Within PW91, the (110) surface of SnSe2 [I-42d] (8.9 Å film) is found to have an E$_{vac}$ − E$_{VBM}$ of 6.15 eV.
the (100) Ag2 Co1 Cu1 surface [No. 40] (8.6 Å thick layer) was studied in DFT (PBEsol), where its mean density of states in a window of roughly ±0.2 eV centred on E$_{F}$ equals 0.928 states/eV per atom, its spin polarization near the Fermi level equals -68.49 % and its highest spin moment of any atom equals 1.676 μB.
Within PW91, Mn substituting for Cd in NaCdO2 [R-3m] (14.3% Mn) is found to have a mean density of states in a window of roughly ±0.4 eV centred on E$_{F}$ of 0.526 states/eV per atom, a spin polarization near the Fermi level of -68.40 %, a total magnetic moment per cell of 1.996 μB and a highest spin moment of any atom of 2.034 μB.
$\mathrm{S_{C}}$ in C1 Hf1 N1 Ti1 [No. 160] (1-in-7 replacement) was studied in DFT (PBEsol), where its mean density of states in a window of roughly ±0.4 eV centred on E$_{F}$ equals 0.300 states/eV per atom.
Fe1 Nb1 Se4 [No. 8] was studied in PBE+D3(BJ), where its cell volume per atom equals 19.6 Å³/atom.
Within DFT (PBE), the (11-20) surface of In2CS [R3m] (5.8 Å film) is found to have a surface energy γ of 0.80 J m⁻².
Within HSE06@PBE, the (11$\bar{2}$0) w-BN surface [No. 186] (3.8 Å thick layer) is found to have a calculated band gap of 3.56 eV. Experiment gives bulk BN (phase not stated) a band gap of 5.9 eV (298 K).
Within DFT (PBEsol), Bi1 Ge5 Si6 [No. 1] (small pair separation) is found to have a unit-cell edge length a of 5.336 Å, a cell parameter along the b axis of 7.679 Å, a lattice parameter c of 14.92 Å and a minimum Bi–Bi separation of 3.943 Å.
Neutral $\mathrm{Pb_{Se}}$ in Pb2 Se1 Te1 [No. 2] (32-atom host supercell) was studied in DFT (PBEsol), where its total magnetic moment per cell equals 0.087 μB and its highest spin moment of any atom equals 0.012 μB.
Pd substituting for Ag in L12 AgAu3 [Pm-3m] (1 in 8) was studied in PW91, where its mean density of states in a window of roughly ±0.4 eV centred on E$_{F}$ equals 0.284 states/eV per atom.
Within r2SCAN meta-GGA, A15 V3Ir [Pm-3n] is found to have a mean density of states in a window of roughly ±0.4 eV centred on E$_{F}$ of 0.664 states/eV per atom.
Within DFT (PBEsol), neutral $\mathrm{V_{Ge}}$ (site 2 of 2) in 4H-Ge [No. 194] (72-atom host supercell) is found to have an average outward breathing displacement of the defect's nearest neighbours of -0.429 Å and a maximum host-atom displacement Δr$_{max}$ of 0.490 Å.
Cu4Br3Cl [P-43m] was studied in DFT-LDA, where its heat of formation equals -0.44 eV/atom.
$\mathrm{Fe_{Co}}$ in hcp Co [No. 194] (1-in-36 replacement) was studied in MACE-MPA-0 (machine-learned potential), where its substitutional energy equals 0.10 eV.
rhombohedral BiFeO$_{3}$ [No. 161] was studied in DFT (PBE), where its highest spin moment of any atom equals 3.703 μB. Measurements on it find an ordered moment of 3.9 μB (for Fe, give or take 0.2, including the spin that spreads onto neighbouring oxygen, at 5 K, by inelastic neutron scattering, on a single crystal).
Within DFT (PBEsol), the (001) surface of alpha-cristobalite GeO2 [P41212] (7.2 Å film) is found to have a conduction band minimum below the vacuum level of 5.86 eV.
the (11$\bar{2}$0) N2 Nb1 Ta1 surface [No. 187] (8.9 Å thick layer) was studied in DFT (PBEsol), where its mean density of states in a window of roughly ±0.2 eV centred on E$_{F}$ equals 0.376 states/eV per atom.
Within DFT (PBEsol), Al1 Ga1 O6 Y2 [No. 146] is found to have a bulk modulus B$_{0}$ of 151 GPa.
the (010) O4 Si1 Sn1 surface [No. 65] (6.4 Å thick layer) was studied in LAK, where its conduction band minimum below the vacuum level equals 5.38 eV.
Within DFT-LDA, the (11-20) surface of CaCN2 [R-3m] (3.7 Å film) is found to have a conduction band minimum below the vacuum level of 1.74 eV.
Within MACE-MPA-0+D3(BJ) (machine-learned potential), As5 Ga3 In2 [No. 8] is found to have a minimum optical phonon frequency ω$_{min}$ at the Γ point (imaginary modes negative) of 49.26 cm⁻¹.
Within DFT (PBEsol), a neutral Pt vacancy in L12 YPt3 [Pm-3m] (32-atom cell) is found to have an average outward breathing displacement of the defect's nearest neighbours of -0.028 Å and a maximum host-atom displacement Δr$_{max}$ of 0.103 Å.
The (010) surface of AgAlSSe [Cc] (12.2 Å film) was studied in DFT-LDA, where its E$_{vac}$ − E$_{VBM}$ equals 6.00 eV.
$\mathrm{Y_{Cu}}$ in Cu1 O2 Zn1 [No. 156] (11.1% Y-doped) was studied in DFT (PBE) (remark: doubtful), where its mean density of states in a window of roughly ±0.4 eV centred on E$_{F}$ equals 0.587 states/eV per atom.
the (100) As3 Ga1 In2 surface [No. 44] (8.4 Å thick layer) was studied in HSE06 hybrid DFT, where its calculated band gap equals 1.67 eV.
Within rSCAN, the (11$\bar{2}$0) AlB2-type TaB$_{2}$ surface [No. 191] (4.6 Å thick layer) (remark: doubtful: it includes the strain energy of another functional's geometry) is found to have a surface energy γ of 2.64 J m⁻².
Within DFT (PBEsol), the (11-20) surface of CdZnO2 [P3m1] (3.4 Å film) is found to have a calculated smallest direct gap of 1.556 eV.
the (10$\bar{1}$0) wurtzite AlP surface (10.1 Å thick layer) was studied in DFT (PBE), where its surface energy γ equals 0.79 J m⁻².
The (100) surface of TiRuO4 [Cmmm] (6.5 Å film) was studied in DFT (PBEsol), where its surface energy γ equals 0.97 J m⁻².
Hf2 O8 Si1 Zr1 [No. 47] was studied in AM05, where its heat of formation equals -3.13 eV/atom.
Within PET-OMat-S (machine-learned potential), a neutral As-on-In antisite in Pt10In2AsP [Pmmm] (28-atom cell, from the pure elements) is found to have a defect formation enthalpy ΔH$_{f}$ of 1.74 eV.
Within DFT (PBEsol), $\mathrm{Sn_{In}}$ (site 1 of 4) in As1 In4 P3 [No. 1] (1-in-16 replacement) is found to have a unit-cell edge length a of 4.193 Å, a cell parameter along the b axis of 7.309 Å, a lattice parameter c of 7.291 Å, a mean dopant–neighbour distance over the 4 closest atoms of 2.601 Å and a ΔV$_{atom}$/V$_{atom}$ of 1.055 %.